Simulation summary

Formula	Space group	Case	Functional	Remark	V/N [Å³/atom]	experiment
Co2Mn3	C2/m	-	DFT (PBEsol)	not the ground state; doubtful	10.2	-
C14 PuOs2	-	-	PET-OMat-S (machine-learned potential)	-	18.0	PuOs2 (Fd-3m): volume 17.79 Å³/atom (diffraction)
WPd3Cu2	P4/mmm	-	DFT (r2SCAN)	-	13.8	-
MoPd8	I4/mmm	-	GFN1-xTB (tight binding)	-	16.0	-
SrZrSb2	R-3m	-	DFT (PBEsol)	-	29.0	-
TaRu3O8	C2/m	pressurized to 5 GPa	DFT (PBEsol)	-	10.5	-
rubidium hydroselenide	P2_1/m	-	DFT (PBEsol)	-	28.1	-
PbO2	Fm-3m	at 1.5 GPa	PET-OMAD-S (machine-learned potential)	-	12.6	PbO2 (P42/mnm) at ambient pressure: volume 13.88 Å³/atom (diffraction)